First-principles data

trigonal RbAgI$_{2}$ (rubidium silver iodide) (P$\bar{3}$m1), under 3 GPa pressure | WC | volume 32.6 Å³/atom
monoclinic HfZr$_{3}$TiN$_{5}$ (hafnium zirconium titanium nitride) (Cm), -1.2% strain applied along the [001] axis | PET-MAD-S 1.6 (machine-learned potential) | volume 11.5 Å³/atom
monoclinic Fe$_{2}$NCl (C2) | PBEsol | volume 12.6 Å³/atom
orthorhombic TaWO$_{4}$ (tantalum tungsten oxide) (Cmmm) | PBEsol | volume 11.4 Å³/atom
trigonal Ga$_{3}$AlN$_{3}$P (P3m1), (0001) in-plane biaxial strain of +0.75% | PBE | volume 13.8 Å³/atom
orthorhombic V$_{2}$ZrSnH$_{2}$ (vanadium zirconium tin hydride) (Pmm2) | PBE | volume 12.7 Å³/atom
NbTiN (Pmn21) | PBEsol | volume 12.6 Å³/atom
wurtzite boron phosphide | WC | volume 11.6 Å³/atom [experimental value: BP (F-43m): volume = 11.68 Å³/atom (diffraction)]
tetragonal Mn-Pt-Ni compound Mn$_{2}$PtNi$_{5}$ (P4/mmm) | PET-OMat-S (machine-learned potential) | volume 11.9 Å³/atom
In4AlGa3N7P (Pm), +3% biaxial strain in the (001) plane | GFN1-xTB (tight binding) | volume 16.4 Å³/atom
monoclinic SiGe$_{5}$N$_{8}$ (Pm) | PBE | volume 12.4 Å³/atom
cubic CaWO$_{3}$ (calcium tungsten oxide) (Pm$\bar{3}$m) | PBEsol | volume 12.2 Å³/atom
alpha-sodium disulfide, (0001) in-plane biaxial strain of +0.8% | PBE | volume 23.2 Å³/atom [experimental value: unstrained NaS (R-3m): volume = 26.23 Å³/atom (diffraction)]
monoclinic YSc$_{7}$N$_{8}$ (yttrium scandium nitride) (P2/m), (001) in-plane biaxial strain of -1.5% | revPBE | volume 11.8 Å³/atom
ZrGeO4 (P-4m2) | MACE-MPA-0 (machine-learned potential) | volume 11.0 Å³/atom [experimental value: ZrGeO4 (I41/a): volume = 10.41 Å³/atom (diffraction)]
spinel cadmium gallate, (001) in-plane biaxial strain of -1% | PBEsol | volume 11.4 Å³/atom